Simulation summary

| crystal | symmetry | theory | remark | magnetic moment [μB/atom] | expt. |
|---|---|---|---|---|---|
| Hf2Ta3Si4 | Pnma | r2SCAN | - | 0.00 | - |
| CuMg14CdO16 | Pmmm | r2SCAN+U | - | 0.00 | - |
| LiMn₃Nb₈O₁₆ | P3m1 | r2SCAN | the magnetic order is undecided | 0.18 | - |
| IrSiAsP | P2₁ | r2SCAN | - | 0.00 | - |
| Na5Fe4(AsO4)5(SeO4) | I-4c2 | r2SCAN+rVV10 | - | 0.00 | - |
| ordered ReGa₀.₅Al₀.₅ | P4mm | r2SCAN | - | 0.00 | - |
| GaAl₂BO₆ | Pnma | HSE06 | - | 0.00 | - |
| PtReN₂ | P-6m2 | r2SCAN | - | 0.00 | - |
| K₃Y₄Te₈ | R-3m | r2SCAN+rVV10 | - | 0.00 | - |
| Mn₂Co₅Si₁₂ | I4/mmm | r2SCAN | - | 0.00 | - |
| BaSrSi₃O₈ | P2₁/c | r2SCAN | - | 0.00 | - |
| CuIn₅S₈ | R-3m | HSEsol | - | 0.00 | - |
| BaCuGeO | I4/mmm | r2SCAN+rVV10 | - | 0.00 | - |
| KPt₄Ga₃ | P4/mmm | r2SCAN+rVV10 | - | 0.00 | - |
| Hf₁₁Ti₃₅VSi | Pm | r2SCAN | - | 0.00 | - |
| Mo₆Zn₃GaN₂ | R32 | r2SCAN | - | 0.00 | - |
| LaCo₂As₂ | I4/mmm | r2SCAN | - | 0.40 | saturation moment per atom 0.2 μB (single crystal, 2 K, magnetization against field) |
| CaPdZnSi₂ | I-4m2 | r2SCAN | - | 0.00 | - |
| W₉TlAs₂ | P4/mmm | r2SCAN | - | 0.00 | - |
| KNb₂O₄ | Pmmn | PBEsol | - | 0.00 | - |
| Mg₅Pt₆Pb | P4/nmm | r2SCAN | - | 0.00 | - |
| Zr₃Sn₇O₂₀ | P2/m | HSE06 | - | 0.00 | - |
| Hf₆RhGa₂ | P-62m | r2SCAN | - | 0.00 | - |
| Ni₆InTe | P-6m2 | r2SCAN+rVV10 | the magnetic order is undecided | 0.03 | - |
| La₆Zn₄O₁₃ | P1 | r2SCAN+U | - | 0.00 | - |
| Si₆N₇ | P6/m | r2SCAN | - | 0.00 | - |
| Li9B6As | P63/mcm | r2SCAN+rVV10 | - | 0.00 | - |
| Re₈OsSiAs₂₀ | C2/m | r2SCAN+rVV10 | - | 0.00 | - |
| Bi2OS2 | P4/nmm | HSE06+D3 | - | 0.00 | - |
| KSbS₂ | P2₁/c | PBEsol | - | 0.00 | - |
| BaCa₂(O₂)₃ | P-1 | r2SCAN | - | 0.00 | - |
| ThV₂₆ | Im-3m | r2SCAN | the magnetic order is undecided | 0.00 | - |